## La3Cu3Sb4 in I-43d, -1.5% biaxial strain in the (110) plane
LDA results
calculated band gap: 0.2 eV

## MoNi3 in Pmmn
PBEsol results
formation energy: -0.1 eV/atom

## Zr2IrAu in No. 26
PET-OMat-S (machine-learned potential) results
shear modulus (Hill average): 51.03 GPa
Young's modulus (Hill average): 136.9 GPa
Poisson's ratio (Hill average): 0.342
longitudinal speed of sound in a polycrystal: 4.186 km/s
transverse speed of sound in a polycrystal: 2.053 km/s
elastic Debye temperature: 254.6 K

## BN in No. 187, uniaxial strain ∥ [1-100]: +1%
HLE16 results
calculated band gap: 5.3 eV
experimental value: unstrained BN (P-6m2): optical gap = 6.04 eV (deep-UV cryogenic micro-photoluminescence of the exciton)

## Zr6Mo in No. 148
PET-OMat-S (machine-learned potential) results
lowest optical phonon at the zone centre (negative if imaginary): 67.71 cm⁻¹

## Sc2SbSe in R-3m
r2SCAN-L results
density of states within about 0.2 eV of the Fermi level: 0.512 states/eV per atom
mean Fermi velocity: 4.659 10⁵ m/s

## In4PAsSb2 in No. 39, under 2 GPa
r2SCANh results
calculated band gap: 0.7 eV

## Ga2SeSTe in No. 9, sheared by +1.5% between the [010] and [001] axes
r2SCAN results
median energy of the optical transitions: 5.382 eV
energy relative to the unstrained cell: 0.461 meV/atom
shear stress: 0.355 GPa

## MgHg2Te3 in No. 44
LDA results
volume: 33 Å³/atom

## Nb5Ni2 in No. 139, using the Nb5Pd2 cell parameters
WC results
calculated band gap: 0.0 eV

## CuAuAgIn in No. 216
BLYP results
formation energy: 0.0 eV/atom

## Bi2TeO6 in Cmce, at 3 GPa
r2SCAN results
hole mass (harmonic mean over directions): 2.914 m_e
median energy of the optical transitions: 7.509 eV

## anti-K2NiF4-type K4OBr2
PET-MAD-S 1.6 (machine-learned potential) results
volume: 31 Å³/atom
experimental value: volume = 31.25 Å³/atom (diffraction)

## In3AlN3P in No. 156
r2SCAN results
lattice constant a: 3.560 Å
lattice constant c: 11.94 Å
density: 5.630 g/cm³
mean distance to the nearest neighbour: 2.119 Å

## SrSnSe2 in No. 8
PBEsol results
volume: 28 Å³/atom

## Sc2SiS in R-3m
LAK results
calculated band gap: 0.0 eV